* HfOSe (P4/nmm), biaxial ε∥ = -2.25%, (110) plane: HSE lattice constant a 3.599 Å, lattice constant c 6.490 Å, density 10.81 g/cm³, mean distance to the nearest neighbour 2.368 Å, shortest distance from Se to its first shell of neighbours 2.772 Å, longest distance from Se to its first shell of neighbours 3.083 Å
* Al5InP2As4 (P3m1), biaxial ε∥ = -1.5%, (0001) plane: HSE lattice constant a 3.950 Å, lattice constant c 19.86 Å, density 3.784 g/cm³, mean distance to the nearest neighbour 2.418 Å, shortest distance from Al to its first shell of neighbours 2.371 Å, longest distance from Al to its first shell of neighbours 2.454 Å
* C14H16N2S6 (P-1), at 4 GPa: r2SCAN+D3(BJ) lattice constant a 4.119 Å, lattice constant b 9.158 Å, lattice constant c 9.584 Å, density 1.899 g/cm³, mean distance to the nearest neighbour 1.238 Å
* Al2NiPt (Fm-3m): r²SCAN lattice constant a 5.946 Å, density 9.723 g/cm³, mean distance to the nearest neighbour 2.575 Å
* VTiN2 (C2/m), -0.75% strain applied along the [001] axis: r²SCAN lattice constant a 9.740 Å, lattice constant b 2.955 Å, lattice constant c 5.152 Å, density 5.775 g/cm³, mean distance to the nearest neighbour 2.025 Å, shortest distance from Ti to its first shell of neighbours 2.018 Å
* C16 CuAl2: r²SCAN lattice constant a 6.010 Å, lattice constant c 4.776 Å, density 4.524 g/cm³, mean distance to the nearest neighbour 2.501 Å; vs observed: a = 6.06, c = 4.87 Å (θ), density 4.35 g/cm³
* WMnSr2O6 (P2_1/c): HSE (remark: not the ground state) lattice constant a 5.667 Å, lattice constant b 5.691 Å, lattice constant c 9.803 Å, density 6.558 g/cm³, mean distance to the nearest neighbour 2.059 Å, β of the conventional cell 125.2 °; vs observed: a = 5.676 Å (powder, 295 K, X-ray diffraction, on the paper's own axes); WMnSr2O6 (cubic, (NH4)3FeF6 type, Fm-3m): density 6.59 g/cm³ (calculated from lattice constant)
* Al3In4As6Sb (R3m): r²SCAN lattice constant a 4.238 Å, lattice constant c 72.66 Å, density 4.899 g/cm³, mean distance to the nearest neighbour 2.536 Å
* orthorhombic NiGe (Pnma): r²SCAN lattice constant a 5.326 Å, lattice constant b 3.433 Å, lattice constant c 5.807 Å, density 8.213 g/cm³, mean distance to the nearest neighbour 2.324 Å, shortest distance from Ni to its first shell of neighbours 2.324 Å; vs observed: a = 5.4, b = 3.45, c = 5.85 Å (powder, X-ray diffraction, on the paper's own axes)
* antimony pentachloride (P6_3/mmc): HSE06+D3 lattice constant a 7.567 Å, lattice constant c 8.052 Å, density 2.487 g/cm³, mean distance to the nearest neighbour 2.313 Å, shortest distance from Sb to its first shell of neighbours 2.296 Å, longest distance from Sb to its first shell of neighbours 2.346 Å; vs observed: a = 7.49, c = 8.01 Å (hexagonal)
* ordered Fe6GaSi0.5Ge0.5 (I4/mmm), ferromagnetic: GGA-PBEsol lattice constant a 5.653 Å, lattice constant c 11.31 Å, density 8.366 g/cm³, mean distance to the nearest neighbour 2.422 Å
* MoAsO5 (C2/c), at 4 GPa: r²SCAN lattice constant a 7.615 Å, lattice constant b 7.042 Å, lattice constant c 7.372 Å, density 4.864 g/cm³, mean distance to the nearest neighbour 1.743 Å, mean distance from the As site to its 4 nearest neighbours 1.690 Å
* SnNiRe (P-43m), at 10 GPa: r²SCAN lattice constant a 5.757 Å, density 12.66 g/cm³, mean distance to the nearest neighbour 2.486 Å, shortest distance from Ni to its first shell of neighbours 2.473 Å, longest distance from Ni to its first shell of neighbours 2.513 Å, change in volume -5.303 %
* WNbCr2N4 (P3m1), biaxial ε∥ = +1.6%, (0001) plane: r²SCAN lattice constant a 3.208 Å, lattice constant c 10.27 Å, density 7.927 g/cm³, mean distance to the nearest neighbour 1.929 Å, shortest distance from W to its first shell of neighbours 1.989 Å, longest distance from W to its first shell of neighbours 2.151 Å
* MgCeNi2P2 (P-3m1): r²SCAN lattice constant a 3.907 Å, lattice constant c 7.069 Å, density 6.109 g/cm³, mean distance to the nearest neighbour 2.447 Å
* GeBi2Sb2Te7 (P3m1): r2SCAN+rVV10 lattice constant a 4.317 Å, lattice constant c 24.32 Å, density 6.886 g/cm³, mean distance to the nearest neighbour 3.032 Å
* In2Al4As5Bi (P3m1), biaxial ε∥ = -2.25%, (0001) plane: HSE lattice constant a 4.084 Å, lattice constant c 20.91 Å, density 5.065 g/cm³, mean distance to the nearest neighbour 2.496 Å, shortest distance from Bi to its first shell of neighbours 2.622 Å, longest distance from Bi to its first shell of neighbours 2.720 Å
* ZnMg2Sb2 (P3m1): GGA-PBEsol lattice constant a 4.413 Å, lattice constant c 7.205 Å, density 4.885 g/cm³, mean distance to the nearest neighbour 2.813 Å
* TiAgCu3Te4 (I222), biaxial ε∥ = -2.4%, (001) plane: r²SCAN lattice constant a 5.854 Å, lattice constant b 6.085 Å, lattice constant c 12.32 Å, density 6.486 g/cm³, mean distance to the nearest neighbour 2.572 Å, shortest distance from Ti to its first shell of neighbours 2.675 Å
* NiCu3PdSc (R3m), biaxial ε∥ = +1%, (0001) plane: r²SCAN lattice constant a 4.861 Å, lattice constant c 11.77 Å, density 8.287 g/cm³, mean distance to the nearest neighbour 2.547 Å, shortest distance from Sc to its first shell of neighbours 2.809 Å, longest distance from Sc to its first shell of neighbours 2.970 Å
* C6H14N2 (P21/c), +1.5% biaxial strain in the (001) plane: HSE06+D3 lattice constant a 5.816 Å, lattice constant b 10.96 Å, lattice constant c 5.409 Å, density 1.113 g/cm³, mean distance to the nearest neighbour 1.128 Å, shortest distance from C to its first shell of neighbours 1.091 Å
* ordered Cd0.6Zn0.4S0.2Te0.8 (Cm), at 3 GPa: HSE lattice constant a 14.38 Å, lattice constant b 4.334 Å, lattice constant c 10.62 Å, density 5.822 g/cm³, mean distance to the nearest neighbour 2.569 Å, shortest distance from Te to its first shell of neighbours 2.612 Å
* Ni8Pd2CoMn (P-1), biaxial ε∥ = +2.4%, (001) plane: r²SCAN lattice constant a 5.281 Å, lattice constant b 5.734 Å, lattice constant c 5.697 Å, density 9.159 g/cm³, mean distance to the nearest neighbour 2.469 Å, shortest distance from Pd to its first shell of neighbours 2.506 Å
* Mn6Fe3Co2Ni (Cm), +0.5% biaxial strain in the (001) plane: r²SCAN lattice constant a 8.948 Å, lattice constant b 7.339 Å, lattice constant c 8.518 Å, density 9.137 g/cm³, mean distance to the nearest neighbour 2.384 Å, shortest distance from Ni to its first shell of neighbours 2.416 Å
* Ni3Sb (P6_3/mmc), at 10 GPa: r²SCAN lattice constant a 5.149 Å, lattice constant c 4.172 Å, density 10.33 g/cm³, mean distance to the nearest neighbour 2.525 Å, shortest distance from Sb to its first shell of neighbours 2.575 Å, longest distance from Sb to its first shell of neighbours 2.584 Å
* Zr3Se2 (I4/mmm), at 4.5 GPa: r2SCAN+D3(BJ) lattice constant a 3.593 Å, lattice constant c 15.71 Å, density 7.069 g/cm³, mean distance to the nearest neighbour 2.721 Å, shortest distance from Se to its first shell of neighbours 2.705 Å, longest distance from Se to its first shell of neighbours 2.784 Å
* iron palladium (Pm-3m): GGA-PBEsol (remark: not the ground state) lattice constant a 3.007 Å, density 9.911 g/cm³, mean distance to the nearest neighbour 2.604 Å
* C4H8N2O2Se (P-1), at 4.5 GPa: HSE06+D3 lattice constant a 5.593 Å, lattice constant b 6.391 Å, lattice constant c 8.254 Å, density 2.344 g/cm³, mean distance to the nearest neighbour 1.164 Å, shortest distance from C to its first shell of neighbours 1.070 Å
* cubic perovskite cesium lead tribromide: GGA-PBEsol lattice constant a 5.866 Å, density 4.770 g/cm³, mean distance to the nearest neighbour 3.176 Å, shortest distance from Pb to another atom 2.933 Å; vs observed: a = 5.874 Å (cubic perovskite); CsPbBr3 (orthorhombic, Pnma): density 4.86 g/cm³
* IrBaO2 (Cmcm), biaxial ε∥ = -1%, (010) plane: r²SCAN lattice constant a 5.629 Å, lattice constant b 9.476 Å, lattice constant c 5.104 Å, density 8.821 g/cm³, mean distance to the nearest neighbour 2.205 Å, shortest distance from O to its first shell of neighbours 2.027 Å
* InCu6Au (P-6m2): r²SCAN lattice constant a 5.367 Å, lattice constant c 4.313 Å, density 10.70 g/cm³, mean distance to the nearest neighbour 2.585 Å
* YPo (Fm-3m): r²SCAN lattice constant a 6.336 Å, density 7.779 g/cm³, mean distance to the nearest neighbour 3.168 Å; vs observed: a = 6.251 Å (X-ray diffraction)